formula & symmetry & functional & atomic volume [Å3/atom] & experimental value \\
\hline
ZnRh$_7$ & Fm$\bar{3}$m & r2SCAN & 13.7 & - \\
potassium ytterbium diselenide (KYbSe$_2$) & P6$_3$/mmc & PBEsol & 27.2 & KYbSe2 (R-3m): volume 27.68 Å³/atom (293 K, diffraction) \\